crystal & symmetry & case & method & remark & calculated band gap [eV] & expt. \\
\hline
InCuNi$_4$ & F$\bar{4}$3m & - & MS-PBEl & - & 0.00 & - \\
LaRu2GeSi & I4mm & - & WC & - & 0.00 & - \\
VS$_2$ & Pa$\bar{3}$ & AFM ↑↑↓↓ & HSE & - & 1.97 & - \\
MgTl$_2$H$_4$ & I4/mmm & - & HSE & doubtful & 0.36 & - \\
ordered KTa$_{0.5}$Nb$_{0.5}$O$_3$ & Cm & uniaxial [001] strain of +1% & GW (G0W0 from r²SCAN) & - & 3.51 & unstrained KTa0.5Nb0.5O3 (alloy): band gap 3.6 eV \\
MoTi$_3$Si$_4$C$_8$ & R3m & - & LDA & - & 0.00 & - \\
CuAlS2 & Pmn21 & - & HSE & - & 1.30 & CuAlS2 (I-42d): band gap 3.49 eV (300 K, optical) \\
C5H6N2O4 & P-1 & at 6 GPa & r²SCAN+D3(BJ)-ATM & - & 3.44 & - \\
CdGeN2 & I-42d & - & r²SCAN & - & 1.21 & - \\
SnSeO & P3m1 & - & HSE06+D3(BJ) & - & 0.00 & - \\
In$_2$Cu$_2$Rh$_4$BC & I4/mmm & under +2.25% shear between [110] and [001] & HSE & - & 0.00 & - \\
CsGeSbI$_6$ & P$\bar{3}$1m & - & revPBE0 & - & 1.39 & - \\
Al$_2$Cu$_2$IrAg & Fmm2 & at the lattice parameters of RuIrCu$_2$Al$_2$ & r²SCAN & - & 0.00 & - \\
Sn$_2$Pd$_3$Ni$_3$ & P2$_1$/m & under +4.5% shear between [001] and [010] & SG4 & - & 0.00 & - \\
NbInO$_4$ & P2/c & uniaxial [010] strain of +1.5% & evGW@r²SCAN & doubtful: the step to a band edge, which was taken from another method's bands, may not hold here & 5.47 & - \\
La3Al15Ti5O37 & Cc & - & HISS & - & 3.94 & - \\
ScP & P-6m2 & - & HSE12 & - & 0.00 & ScP (Fm-3m): band gap 1.1 eV \\
SnAg$_2$Mg & P4/mmm & - & HSE & - & 0.00 & - \\
ScYSe & P4/nmm & - & GGA-PBEsol & - & 0.00 & - \\
ZnB2GeO6 & R-3, #148 & - & HSE & - & 6.06 & - \\
V$_3$B$_4$ & Immm & uniaxial [001] strain of -1.5% & GGA-PBEsol & - & 0.00 & - \\
C$_6$H$_{10}$N$_{22}$O$_4$ & P$\bar{1}$ & external pressure of 1.5 GPa & mBJ & - & 3.39 & - \\
C$_{28}$H$_{14}$O$_6$ & P2$_1$/c & external pressure of 2 GPa & HSE06+D3(BJ) & - & 1.05 & - \\
PdBaS$_2$ & Cmcm & biaxial ε$_∥$ = -2%, (001) plane & HSE & - & 1.68 & - \\